Fe$_{2}$Co (Fmmm, orthorhombic) by DFT-PBE -> magnetization M 2.28 μB per atom
wurtzite indium mononitride (P6$_{3}$mc, hexagonal), (10$\bar{1}$0) facet, 9.2 Å film by DFT (LDA) -> ionization potential (IP) 5.45 eV
β-trisilicon tetranitride, (0001) facet, 7.3 Å film by PBE+D3 (remark: doubtful: it includes the strain energy of another functional's geometry) -> surface energy 2.93 J/m^2; vs experiment: Si3N4 (phase not stated): mean surface energy 1.8 J/m² (clean powder surface)
LaPt$_{2}$Si$_{2}$ (P4/nmm, tetragonal), (100) facet, 4.3 Å film by DFT-PBE -> surface energy 1.23 J/m^2
GaBPAs (R3m, rhombohedral), Si substitutional on As, 1 in 7 by DFT (r2SCAN) -> density of states within about 0.4 eV of the Fermi energy 0.106 states/eV per atom
ordered Cd$_{0.5}$Zn$_{0.5}$S (P3m1, trigonal), (11$\bar{2}$0) facet, 5.9 Å film by PBE+D3(BJ) (remark: doubtful: it includes the strain energy of another functional's geometry) -> surface energy 0.54 J/m^2
ordered Hf$_{0.5}$Zr$_{0.5}$O$_{2}$ (P$\bar{4}$m2, tetragonal), neutral O vacancy (next to 2 Zr), 24-atom cell, from the pure elements by MACE-MPA-0 (machine-learned potential) -> energy of formation 5.68 eV
NiAs-type chromium monoselenide, (10$\bar{1}$0) facet, 6.5 Å film by DFT-PBE (remark: not the ground state) -> density of states within about 0.2 eV of the Fermi energy 0.377 states/eV per atom, spin polarization around the Fermi energy 77.02 %, highest spin magnetic moment among all atomic sites 3.684 μB
TaNb$_{2}$C$_{3}$ (R32, rhombohedral) by DFT-PBEsol -> bulk modulus 295 GPa
CsCl (caesium chloride) (Pm$\bar{3}$m, cubic) by DFT (LDA) -> polycrystalline longitudinal elastic wave velocity v$_{l}$ 3.129 km s⁻¹, transverse elastic wave velocity in the polycrystal 1.781 km s⁻¹, Θ$_{D}$ (elastic) 187.2 K; vs experiment: longitudinal speed of sound 2.809 km/s (CsCl type, 298 K, Hill average from single-crystal constants, ultrasonic pulse), transverse speed of sound 1.585 km/s (CsCl structure, polycrystal, derived from elastic constants and density, VRH average), Debye temperature 159 K (CsCl structure, 298 K, from elastic constants, from room-temperature elastic constants)
CoMoS2Se2 (Cm) by DFT (LDA) -> density of states within about 0.2 eV of the Fermi energy 0.638 states/eV per atom
SnO (Pmn21), sheet, 3 layers by PBE+D3(BJ) -> cleaving energy 0.41 J/m^2
3R-TaS2 (R3m), sheet, 5 layers by PBE+D3(BJ) -> vacuum work function 5.97 eV; vs experiment: TaS2 (P63/mmc): work function 5.6 eV
Ag2Na2OTe (Cmm2) by DFT-PBE -> mean atomic volume 28.9 Å3/atom
In3GaTe2Se2 (Cm), sheet, 1 layer by PBE+D3 (remark: doubtful) -> ionization potential (IP) 5.62 eV
KLi$_{4}$NbO$_{5}$ (P$\bar{1}$, triclinic), neutral O vacancy (site 3 of 5), 44-atom cell by DFT-PBEsol -> calculated widest gap in the density of states around E$_{F}$ 2.795 eV, calculated HOMO-LUMO energy gap ΔE$_{HL}$ 1.095 eV
Hf3Se4STe, sheet by DFT (LDA) (remark: doubtful: it includes the strain energy of another functional's geometry) -> E$_{mix}$ (reference: Hf$_{3}$Se$_{5}$Te and Hf$_{3}$S$_{5}$Te sheets of the same type) -0.261 meV/atom
GeCrTe3 (R-3) by r²SCAN+rVV10 -> highest spin magnetic moment among all atomic sites 3.262 μB; vs experiment: ordered moment 3 μB (layered van der Waals crystal, ferromagnetic, single crystal, for Cr, 10 K, magnetization)
AlBAsSb (R3m, rhombohedral), (11$\bar{2}$0) facet, 5.8 Å film by WC (remark: doubtful: it includes the strain energy of another functional's geometry) -> surface energy 0.23 J/m^2
HfSi$_{5}$C$_{6}$ (Pm, monoclinic), B substitutional on C (site 2 of 6), 1 in 12 by DFT-PBEsol -> calculated widest gap in the density of states around E$_{F}$ 0.720 eV, calculated HOMO-LUMO energy gap ΔE$_{HL}$ 0.000 eV
3C-metallic silver by r²SCAN+SOC -> mean atomic volume 17.3 Å3/atom; vs experiment: volume 17.05 Å³/atom (293 K, diffraction)
PbSi4CGe4 (Imm2), Sb substituting for Ge (site 1 of 4), 25% Sb by DFT (r2SCAN) -> a-axis length 3.515 Å, lattice parameter b 3.894 Å, c lattice constant 33.50 Å, average distance from the dopant site to its 2 nearest neighbors 2.554 Å, change in cell volume per atom 11.34 %
Sb$_{2}$SeTe$_{2}$ (Cm, monoclinic), sheet, 2 layers by DFT (LDA) (remark: doubtful) -> E$_{vac}$ − E$_{CBM}$ 4.91 eV
ordered Sc$_{0.6}$Al$_{0.4}$N (R$\bar{3}$m, rhombohedral), neutral Sc vacancy (site 1 of 2), 40-atom cell by DFT-PBE (remark: doubtful: the moment doesn't fit the electron count, so bands are partly filled on this k-mesh) -> net magnetic moment of the simulation cell (spin only) 1.168 μB, highest spin magnetic moment among all atomic sites 0.253 μB